Calculated properties

1. V3BeN (No. 63), spin-orbit: if heavy: anisotropic Eliashberg theory in r2SCAN Tc (anisotropic Eliashberg, r2SCAN, any SOC correction included) 0.7 K
2. AcSb (No. 225): r2SCAN+rVV10 E_f -1.5 eV/atom
3. Ca2Mg2Cu6Zn9 (No. 166): r2SCAN E_f -0.2 eV/atom
4. La3Ga5O12 (No. 5): HSE06 theoretical minimum vertical gap between the valence and conduction bands 4.65 eV, ρ 5.63 g/cm3, energy relative to competing phases 57 meV atom⁻¹
5. Ca2MgBe2P2S2 (No. 164): HSE06+D3 E_f -1.4 eV/atom
6. Co7NiSi16 (Fm-3m): anisotropic Eliashberg theory in r2SCAN Tc (anisotropic Eliashberg, r2SCAN, any SOC correction included) 0.1 K
7. W2Ga4Ge (No. 127): r2SCAN+rVV10 total magnetic moment per atom 0.0 μB per atom
8. Ga2Al2SnO8 (No. 12): r2SCAN, of the electrons alone, at long wavelengths optical refractive index 1.828, Δn 0.068
9. Zn2W3O8 (No. 198), temperature: 300, grain: 50: Boltzmann equation in PET-MAD, on a structure that the potential relaxed and DFT didn't average lattice thermal conductivity at 300 K for a grain size of 50 nm (BTE, machine-learning potential) 2.41 W/m·K
10. Sc3SiB5 (P-62m), spin-orbit: if heavy: r2SCAN r2SCAN electron-phonon resistivity at 300 K in the lowest-resistivity direction, including any SOC correction 9.17 uOhm cm, ρ_max/ρ_min over directions (r2SCAN, SOC-corrected where applicable) 1.84, resistivity due to phonon scattering at 77 K, calculated with Ziman's formula 0.38 uOhm cm, d ln ρe-ph/dT at T = 300 K (r2SCAN, SOC-corrected where applicable) 0.517 % per K, electron transport relaxation time τtr at 300 K (Drude model, r2SCAN, incl. any SOC correction) 19.0 fs, ωp (r2SCAN + SOC correction, if any) 4.89 eV
11. Li3Ta3OS2F12 (No. 85): r2SCANh total magnetic moment per atom 0.0 μB per atom
12. HgCd4Te5 (R3m): G0W0 with spin-orbit coupling theoretical energy gap 1.0 eV; vs experiment: HgCd4Te5 (alloy, F-43m): band gap 1.05 eV (300 K, optical transmission)
13. trigonal Ti2C (No. 166): vdW-DF3-opt2 total magnetic moment per atom 0.0 μB per atom
14. C2ON2 (Pbcn), (100) surface: r2SCAN E_surf 0.4 J m⁻²
15. SnV3O8 (P1): r2SCAN+U mean free path at which the normalized cumulative κph reaches 0.5 at 300 K in r²SCAN+U BTE calculations 52.7 nm, 4-phonon to total scattering rate ratio τ_4ph⁻¹/τ_tot⁻¹ for heat-carrying modes (phonon BTE, r2SCAN+U, 300 K) 2.0 %
16. YMnC2 (No. 63): r2SCAN atomic volume 12 Å3/atom
17. NaCa2Mg2V3O12 (I41/acd): HSE06 total magnetic moment per atom 0.0 μB per atom
18. CrTiO3 (C2): r2SCAN+U theoretical energy gap 1.1 eV
19. BeCdZn2P4 (No. 4): HSE06, on the structure from r2SCAN electronic contribution to the relative permittivity at the HSE06 level 12.17
20. ilmenite-type CaSnO3, carriers: electrons: a model fitted to full electron-phonon transport (PBEsol, on bands fitted to HSE06's) peak directionally averaged thermoelectric power factor for electrons, predicted by a model fit to full matrix elements 3.8 μW/(cm K²)
21. CaFeO3 (Pnma): PBEsol mean spin polarisation of the phonon-limited current -33 %, maximum spin polarization of the phonon-limited current over all directions 35 %, magnitude of the average transport spin polarization (electron–phonon scattering only) 33 %, phonon-limited resistivity along the most conductive direction at 300 K 31.82 uOhm cm
22. TlAg2Ga3Al4Se12 (No. 4): HSE06 theoretical minimum vertical gap between the valence and conduction bands 3.00 eV
23. CaY2As (No. 166): a learned potential, on a structure that the potential relaxed and DFT didn't mean atomic volume of the structure optimised with a machine-learned potential and not with DFT 32.33 Å3/atom, MLFF formation energy E_form of the MLFF-optimised structure without DFT re-optimisation -0.744 eV/atom, ΔE_MLIP vs. competing phases (MLIP-relaxed, not DFT-relaxed) 144 meV atom⁻¹
24. SiPF7 (No. 198): r2SCAN atomic volume 16 Å3/atom
25. Cs2BaGeCl6 (No. 14): r2SCAN+rVV10 E_f -2.1 eV/atom
26. HfZrOs2 (Fm-3m): r2SCAN elastic shear modulus 120 GPa, E 307 GPa
27. MgCdSb2 (No. 19), temperature: 900, bands: hse06, carriers: holes, doping: 19: AMSET without the carriers' screening of phonons (r2SCAN's bands fitted to HSE06's, with spin-orbit coupling) AMSET hole drift mobility at T = 900 K 40 cm² V⁻¹ s⁻¹, AMSET hole mobility along the second-best axis at 900 K 33 cm² V⁻¹ s⁻¹, ratio of POP to total scattering rate for holes in the pristine crystal at T = 900 K 97 %, polar optical phonon scattering rate of holes in the pure crystal at 900 K 90.5 per ps, hole mobility at p = 10¹⁹ cm⁻³ and 900 K (AMSET) 37 cm² V⁻¹ s⁻¹, p-type conductivity at p = 10¹⁹ cm⁻³ and 900 K (AMSET) 59 S/cm
28. scheelite-type BaMoO4 (No. 88): r2SCAN+U atomic volume 17 Å3/atom; vs experiment: volume 16.67 Å³/atom (298 K, diffraction)
29. LiBaAsSe3 (No. 147): r2SCAN+D3 ρ 4.74 g/cm3, energy relative to competing phases 67 meV atom⁻¹
30. CaP2N4 (No. 4): r2SCAN elastic shear modulus 105 GPa, E 254 GPa
31. LuBiO3 (R3c): G₀W₀@r2SCAN (with r2SCAN's spin-orbit coupling added) minimum vertical band gap from one-shot GW with spin-orbit coupling 4.20 eV, theoretical minimum direct gap minus fundamental gap from G0W0 with spin-orbit coupling 0.13 eV
32. zircon-type HfSiO4, temperature: 300, grain: 20: r2SCAN lattice contribution to the c-axis thermal conductivity at 300 K from Boltzmann transport theory at the r2SCAN level 22.18 W/m·K; vs experiment: thermal conductivity 11 W/(m K) (polycrystal, 295 K)